rVV10 gives Sr3Bi2S4Te2 (R-3m) an atomic volume of 30 Å³/atom.
mBEEF gives Ti4IrPd (P4/mmm) an atomic volume of 15 Å³/atom.
DFT-r2SCAN gives SrPb5Te6 (C2/m) (at 1.5 GPa) an atomic volume of 34 Å³/atom.
DFT-PBEsol gives InSi3C3N (Pm) an atomic volume of 11 Å³/atom.
DFT-r2SCAN predicts that ordered Sn0.25Ge0.125Si0.625 (P3m1) ((0001) in-plane biaxial strain of -0.8%) has an atomic volume of 24 Å³/atom.
AM05 gives Sb4BNAs4 (I-4) an atomic volume of 22 Å³/atom.
PBEsol+D3(BJ) gives 2H-aluminium phosphide (at a pressure of 1 GPa) an atomic volume of 20 Å³/atom.
r2SCAN+rVV10 gives dicobalt nitride (Pnnm) ((001) in-plane biaxial strain of +2.4%) an atomic volume of 9 Å³/atom. In experiments on unstrained Co2N (Pnnm), the volume is 9.52 Å³/atom (diffraction).
DFT-r2SCAN predicts that La4SeO (Cm) has an atomic volume of 31 Å³/atom.
HSE12s gives TiCuAg (I4mm) an atomic volume of 16 Å³/atom.
rVV10 predicts that Na3Ba3AsSb2 (P-62m) has an atomic volume of 34 Å³/atom.
AM05 gives TiPtSi (F-43m) an atomic volume of 17 Å³/atom.